Compound, Space group, System, experimental value, Method, Remark, Result
SmYO₂Br₂, Imma, +0.5% biaxial strain in the (001) plane, -, r2SCAN+D3(BJ), -, total magnetic moment per atom 0.83 μB per atom
Ag₅Pt intermetallic, Pmmm, -, -, r2SCAN+SOC, -, mean density of states in a window of roughly ±0.2 eV centred on EF 0.289 states/eV per atom
NbCu intermetallic, Cmcm, -, -, PBEsol, doubtful, ⟨vF⟩ 4.146 10⁵ m/s
Ga4BAs5, I-4m2, +2% uniaxial strain along [100], -, PBEsol+D3, -, theoretical Eg^dir 0.409 eV
FrRb₃TeSe, I2₁2₁2₁, -, -, r2SCAN, -, mass per unit volume 3.765 g/cm³; mean nearest-neighbor separation 3.600 Å; unit-cell parameter a 8.471 Å; lattice parameter b 8.477 Å; c lattice constant 16.85 Å; mean separation ⟨d⟩ between tellurium and its 8 closest neighbors 3.733 Å
MgTiIrGa intermetallic, F4̄3m, -, -, SCAN+rVV10, -, harmonic average of the effective mass of holes over crystal directions 0.659 mₑ
Sc₃TiAu₄ intermetallic, P4/mmm, on the lattice of Sc3TiIr4, -, r2SCAN, -, mean density of states in a window of roughly ±0.2 eV centred on EF 0.794 states/eV per atom
zinc-blende AlAs, F-43m, -0.75% biaxial strain in the (110) plane, "unstrained AlAs (zincblende, F-43m): density 3.717 g/cm³ (300 K)", r2SCAN, -, mass per unit volume 3.737 g/cm³; mean nearest-neighbor separation 2.446 Å; minimum first-shell distance around Al 2.446 Å; maximum distance from Al to its first-shell neighbors 2.454 Å; strain perpendicular to the (110) plane 0.449 %
MnGaSn intermetallic, I4mm, +1.5% biaxial strain in the (001) plane, -, PBEsol+DMFT, -, largest local d moment surviving at long times in the paramagnet 3.190 μB; max. instantaneous d moment 3.410 μB
rubidium sodium arsenide (Rb₃Na₃As₂), R3̄m, -, -, r2SCAN, -, me* 0.13 mₑ
CuPt-ordered InAlP₂, R3m, -3% biaxial strain in the (0001) plane, "Al0.5In0.5P (alloy, F-43m): smallest direct gap 2.61 eV (film, 6e+17 carriers per cm³, p-type cladding layer in laser structure, photoreflectance)", HSE06, -, theoretical bandgap 1.69 eV
Li2BiSbS4, P2/m, -, -, SevenNet-0 (machine-learned potential), without LO-TO splitting, ω_max(Γ) 261 cm⁻¹
Ga5Al3Sb4As4, Amm2, -, -, r2SCAN, -, cell volume per atom 25.9 Å³ per atom
AsNO, Cc, -, -, DSH, -, theoretical bandgap 5.74 eV
magnesium gallium germanide (MgGa₂Ge), P4/mmm, -, -, MS-B86bl, doubtful, ⟨vF⟩ 9.035 10⁵ m/s
Ba₂IrCu intermetallic, R3m, -, -, HSE06, -, cell volume per atom 35.7 Å³ per atom
calcium palladium oxide (CaPdO₃), P6₃22, -, -, SevenNet-l3i5 (machine-learned potential), -, stiffness matrix element C44 41.16 GPa; isotropic Poisson ratio (VRH) 0.300; polycrystalline longitudinal sound velocity 5.758 km s⁻¹; polycrystalline transverse sound velocity 3.079 km s⁻¹; Debye characteristic temperature from elastic data 423.1 K
lanthanum titanium bismuth oxide (LaTiBiO₆), P312, -, -, r2SCAN, doubtful, harmonic average of the effective mass of holes over crystal directions 4.426 mₑ
CaTlO6Br, P312, -, -, PBEsol, -, me* 0.44 mₑ
CaAg intermetallic, Cmcm, -, volume 27.22 Å³/atom (diffraction), r2SCAN+SOC, -, cell volume per atom 26.8 Å³ per atom
VTaGe4, C2/m, at 10 GPa, -, HSE06, -, mean density of states in a window of roughly ±0.2 eV centred on EF 0.264 states/eV per atom
Gd3Cu2AgO6, C2/m, -, -, MACE-MPA-0 (machine-learned potential), -, G_Hill 33.31 GPa; Hill-averaged Young's modulus 90.97 GPa; highest Gamma-point phonon wavenumber of the calculated cell 603.6 cm⁻¹; enthalpy of mixing ΔH_mix from the R3̄m end members GdCuO₂ and GdAgO₂ 13.35 meV/atom; isotropic Poisson ratio (VRH) 0.365; polycrystalline longitudinal sound velocity 4.878 km s⁻¹
SbAsN6, R3, -, -, r2SCAN, -, cell volume per atom 11.8 Å³ per atom
TaVCrRu intermetallic, P4mm, -, -, MACE-MPA-0 (machine-learned potential), -, stiffness matrix element C44 86.67 GPa; isotropic Poisson ratio (VRH) 0.314; polycrystalline longitudinal sound velocity 5.918 km s⁻¹; polycrystalline transverse sound velocity 3.081 km s⁻¹; Debye characteristic temperature from elastic data 424.0 K